DFT results

[PET-MAD-S 1.6 (machine-learned potential)] Na2InBC2 (space group No. 187): mean atomic volume = 14.7 A^3/atom
[rigid-ion Morse (force field)] ilmenite ZnSnO3: mean atomic volume = 11.2 A^3/atom
[r2SCAN] ε-FeSi, (001) in-plane biaxial strain of +0.8%: mean atomic volume = 10.8 A^3/atom
[SevenNet-0 (machine-learned potential)] PtNi2Si6 (space group No. 164): mean atomic volume = 14.2 A^3/atom
[r2SCAN] Sr2TiNbO6 (space group No. 123): mean atomic volume = 12.6 A^3/atom
[PBE+D3(BJ)] Mo4Se3Te5 (space group Pm), +2% biaxial strain in the (001) plane: mean atomic volume = 23.2 A^3/atom
[MACE-MPA-0 (machine-learned potential)] FeSb2 (space group No. 58): mean atomic volume = 20.2 A^3/atom [experimental value: volume = 20.32 Å³/atom (diffraction)]
[PBE] InP3O9 (space group No. 9): mean atomic volume = 13.9 A^3/atom [experimental value: volume = 13.12 Å³/atom (diffraction)]